DFT results

S1 Se5 Zn6 [P3m1] by PET-OMat-S (machine-learned potential) (remark: without LO-TO splitting) → ω_max(Γ) 302 cm-1
CoNi4Si10 [R-3m] by r2SCAN → V/N 13 A^3/atom
C2 Cr1 Ta1 [R-3m] by PBEsol → density of states at the Fermi level 0.504 states/eV per atom, mean Fermi velocity ⟨v_F⟩ 3.885 10⁵ m/s, electron spin polarization in an energy window around E_F 27.03 %, shear modulus (VRH average) 191.0 GPa, E_VRH 470.7 GPa, elastic stiffness coefficient c11 528.8 GPa
Al6 Rh3 Ti1 [Amm2], at 5 GPa by r2SCAN → calculated band gap 0.0 eV
ZnTe [F-43m] by PBEsol (remark: doubtful) → static dielectric constant 11; vs observed: static permittivity 9.7
Mo1 S1 Te1 [Cm], +4.5% uniaxial strain along [001], other dimensions held by PBE0@PBE → calculated minimum vertical band gap 1.976 eV
wurtzite GaAs by r2SCAN → lattice parameter a 3.994 angstrom, c lattice constant 6.587 angstrom, ρ_calc 5.279 g/cm³, avg. NN distance r_NN 2.451 angstrom; vs observed: a = 3.989, c = 6.564 Å (powder); GaAs (zincblende, F-43m): density 5.36 g/cm³
HfZrTi2O8 [Cmm2], -0.5% uniaxial strain along [100] by PET-MAD-S 1.6 (machine-learned potential) → V/N 11 A^3/atom
Ge1 O6 Si2 [C2], -1.5% biaxial strain in the (001) plane by PBE+D3 (remark: doubtful) → hole eff. mass (directional harmonic avg.) 3.687 m_e
ordered AlSb0.2As0.8 [R3m] by MACE-MPA-0 (machine-learned potential) → shear modulus (VRH average) 31.55 GPa, E_VRH 82.95 GPa, elastic stiffness coefficient c11 123.2 GPa, elastic stiffness coefficient c12 52.22 GPa, elastic stiffness coefficient c13 46.66 GPa, elastic stiffness coefficient c33 133.1 GPa
K2PdC2 [P-3m1] by HSE06 → calculated minimum vertical band gap 2.268 eV; vs observed: smallest direct gap 2.55 eV (powder, diffuse reflectance)
I3 Li2 [R-3c], at 8 GPa by PBE → V/N 24 A^3/atom
ordered NbW0.5Mo0.5Si4 [Cmm2] by LDA → electronic DOS in a window of about ±0.4 eV centered on the Fermi energy 0.267 states/eV per atom
O2 Si1 [Cc] by RPBE (remark: doubtful) → hole eff. mass (directional harmonic avg.) 2.575 m_e
Co1 Mn1 Ni6 [P4/mmm], +3% uniaxial strain along [001] by MEAM (force field) → strain energy per atom 4.486 meV atom⁻¹, σ (uniaxial, tension positive) 4.406 GPa
Cr1 Ge1 Mn3 O7 [P63] by r2SCAN → magnetic moment per atom 1.4 Bohr magnetons per atom